| Compound | Space group | System | Theory | Remark | Ionisation energy [eV] | measured |
|---|---|---|---|---|---|---|
| Cu2LuO4 (111) surface | #15 | outermost layer O, subsurface LuO, from the bulk band edges | DFT (r2SCAN) | - | 5.42 | - |
| Y2(CN2)3 (yttrium cyanamide) | #167 | (01-12) facet, outermost layer N, subsurface C, from the bulk band edges | hybrid DFT (HSE06) | - | 7.09 | - |
| O3-type potassium chromite (10-11) surface | - | outermost layer half a layer of K, subsurface O, from the bulk band edges | r²SCAN+U | The ionisation energy lies outside the usual range, so it may be wrong | 1.64 | - |
| Ba9La2S12 (110) surface | #12 | outermost layer S, subsurface Ba, S, Ba, S and Ba, from the bulk band edges | r²SCAN+rVV10 | - | 4.86 | - |
| O24P6V4Zn3 (010) surface | #2 | outermost layer O (out of VO3), subsurface VO2 (out of VO3) and P, from the bulk band edges | r²SCAN+U | - | 6.20 | - |
| Cu3In3SiSe8 | P-4 | (100) surface, ending in half a plane of CuIn2 over 2 Se, from the bulk band edges | hybrid DFT (HSE06) | - | 5.84 | - |
| F6GeSn (111) surface | #225 | outermost layer half a layer of Sn, subsurface 3 F, from the bulk band edges | hybrid DFT (HSE06) | - | 7.69 | - |
| BaF2MnO4P (010) surface | #14 | outermost layer O, subsurface Ba, from the bulk band edges | r²SCAN+U | - | 5.16 | - |
| CaBiO3 | R3 | (11-20) surface, ending in 2 O over O, from the bulk band edges | hybrid DFT (HSE06) | - | 5.97 | - |
| CdAs2 (cadmium diarsenide) | #98 | (100) facet, outermost layer As, subsurface 2 Cd, from the bulk band edges | r²SCAN+rVV10 | - | 5.34 | - |
| CdTe2Zn (30-1) surface | #8 | outermost layer ZnTe (out of CdTe2Zn), subsurface CdTe2Zn, from the bulk band edges | hybrid DFT (HSE06) | - | 5.70 | - |
| Na2Te | Fm-3m | (110) surface, ending in half a plane of Na2Te over Na2Te, from the bulk band edges | hybrid DFT (HSE06) | - | 5.11 | - |
| C16H14CaN2O4 | C2/c | (110) surface, ending in half a plane of H over H, from the bulk band edges | hybrid DFT (HSE06) | - | 5.88 | - |
| As2HfO8Sr (001) surface | #12 | outermost layer half a layer of Sr, subsurface O, from the bulk band edges | DFT (r2SCAN) | - | 5.34 | - |
| Zr2SeS3 | C2/m | (40-1) surface, ending in Se over S, Zr and S, from the bulk band edges | hybrid DFT (HSE06) | - | 6.50 | ZrS1.5Se0.5 (alloy, P-3m1): ionisation energy = 6.74 eV ((001) face, photoemission threshold) |
| BeCdSn2As4 | I-4 | (001) surface, ending in half a plane of CdSn over 2 As, from the bulk band edges | r²SCAN+rVV10 | - | 4.35 | - |
| SrFe3O(PO4)3 | P21/m | (001) surface, ending in O over O and P, from the bulk band edges | hybrid DFT (HSE06) | - | 8.69 | - |
| dysprosium ferrite orthoferrite (001) surface | - | outermost layer 2 O, subsurface O, from the bulk band edges | hybrid DFT (HSE06) | 4f levels left out | 6.56 | - |
| Ir2NbSb2Sc (001) surface | #31 | outermost layer half a layer of Ir, subsurface Ir and NbSb, from the bulk band edges | DFT (r2SCAN) | - | 4.21 | - |
| C8H7NdO9 (001) surface | #2 | outermost layer O (out of HO), subsurface O, half a layer of C, H, H (out of HO) and HO, from the bulk band edges | r²SCAN+rVV10 | 4f levels left out | 9.06 | - |
| AgCuIn2Se2Te2 (20-1) surface | #5 | outermost layer CuInTe2, subsurface Se, from the bulk band edges | r²SCAN+rVV10 | - | 5.12 | - |
| Hf2N2S (101) surface | #71 | outermost layer Hf, subsurface N, from the bulk band edges | hybrid DFT (HSE06) | - | 4.43 | - |
| BaFe4O7 (10-11) surface | #176 | outermost layer O, subsurface O and Fe, from the bulk band edges | hybrid DFT (HSE06) | - | 6.04 | - |
| Cu2HgSe4Si (001) surface | #121 | outermost layer half a layer of Cu, subsurface 2 Se, from the bulk band edges | DFT (r2SCAN) | - | 4.78 | - |
| Ag2CdSSe3Si (001) surface | #8 | outermost layer half a layer of Ag, subsurface 2 Se, from the bulk band edges | r²SCAN+rVV10 | - | 4.99 | - |
| Sr2AgIrO6 | P-1 | (001) surface, ending in O over O and AgIrO, from the bulk band edges | hybrid DFT (HSE06) | - | 7.00 | - |
| hexagonal lanthanum(III) phosphate (21-30) surface | - | outermost layer O (out of La2P2O2), subsurface LaPO3 (out of LaPO6), O, LaPO2 (out of La2P2O2), O, LaPO5 (out of LaPO6) and O, from the bulk band edges | hybrid DFT (HSE06) | - | 8.41 | - |
| BaCaCrF7 (001) surface | #13 | outermost layer 3 F, subsurface Ba, from the bulk band edges | hybrid DFT (HSE06) | - | 7.29 | - |
| kyanite-type Al2GeO5 | P-1 | (010) surface, ending in Al2O4 over AlGe2O4, from the bulk band edges | hybrid DFT (HSE06) | - | 8.23 | - |
| GaGeHSr (10-10) surface | #156 | outermost layer Sr, subsurface Ge, from the bulk band edges | DFT (r2SCAN) | - | 2.17 | - |
| Ag2InGaS4 | I-4 | (102) surface, ending in S over Ag2InGaS3, from the bulk band edges | DFT (r2SCAN) | - | 6.00 | - |
| γ-manganese monoselenide (10-10) surface | - | outermost layer MnSe, subsurface MnSe, from the bulk band edges | DFT (r2SCAN) | - | 6.21 | - |